We ran PBEsol on MnHg2Ge2 (space group Fmmm) (remark: not the ground state) and found that its magnetic moment is 0.15 μB/atom. We ran B3LYP on TiNiF6 (space group Fm-3m) and found that its magnetic moment is 0.25 μB/atom. We ran revPBE on Ni3Pd (space group C2/m) (+0.8% uniaxial deformation along [001]) and found that its magnetic moment is 0.60 μB/atom. In the lab, unstrained Ni0.75Pd0.25 (alloy, Fm-3m) shows a saturation moment per atom of 0.59 μB. We ran PBE on Mn2NCl (space group P3m1) (moments aligned ferromagnetically) and found that its magnetic moment is 0.93 μB/atom. We ran HSEsol on a sheet of VSe2 and found that its magnetic moment is 0.37 μB/atom. When NiAgCuIn (space group Pmmm) (on the lattice of PtAgCuIn) is calculated with AM05, the magnetic moment is 0.00 μB/atom. We ran PBE on GaMn6ScGe5 (space group P-6m2) and found that its magnetic moment is 0.86 μB/atom. When NbV2TiO8 (space group Immm) is calculated with LDA, the magnetic moment is 0.24 μB/atom.